## Pb2CdSnS4 in Pmm2, #25
GGA-PBEsol results
volume per atom: 23.7 Å3/atom

## NiGaSi2O6 in R3, #146, R3 configuration, 100% heteroatomic pairs
GGA-PBEsol results
volume per atom: 8.6 Å3/atom

## TiCo4Ge3 in I4/mmm, #139
HSEsol results
remark: doubtful
volume per atom: 11.9 Å3/atom

## TaTi2C in Cmmm, #65
r2SCAN meta-GGA results
volume per atom: 14.4 Å3/atom

## NO2 in P-1, at 4.5 GPa
r2SCAN+D3(BJ) results
volume per atom: 10.5 Å3/atom
experiment: NO2 (P21/c) at ambient pressure: volume = 13.54 Å³/atom (228 K, diffraction)

## TiNb2CoCu6 in P4mm, #99
r2SCAN meta-GGA results
volume per atom: 13.2 Å3/atom

## GaIn3AlN5 in R3m, #160
PET-OMAD-S (machine-learned potential) results
volume per atom: 13.6 Å3/atom

## Ba6Bi3O2 in I4/mmm
BEEF-vdW results
volume per atom: 38.2 Å3/atom

## Ti5Ta in P-62m, #189, -1.2% uniaxial deformation along [0001]
r2SCAN+SOC results
volume per atom: 17.4 Å3/atom

## HgIn7 in Fm-3m, #225
SevenNet-l3i5 (machine-learned potential) results
volume per atom: 27.5 Å3/atom

## Ba4Bi2S in I4/mmm, #139
HSE06 hybrid DFT results
volume per atom: 44.7 Å3/atom

## CoPt2Pd5 in I4/mmm, #139, AFM, alternating (001) planes
r2SCAN meta-GGA results
volume per atom: 14.7 Å3/atom

## BaAl2TiO6 in R-3
HSE06 hybrid DFT results
volume per atom: 13.4 Å3/atom

## Pt3Ge in I4/mcm, at 9 GPa
PET-OMat-S (machine-learned potential) results
volume per atom: 15.0 Å3/atom

## Mg3Y4Ag in P4/mmm, #123, -0.5% (110) biaxial strain
r2SCAN meta-GGA results
volume per atom: 26.4 Å3/atom

## HfMnIrGe in F-43m, #216
GGA-PBEsol results
volume per atom: 14.4 Å3/atom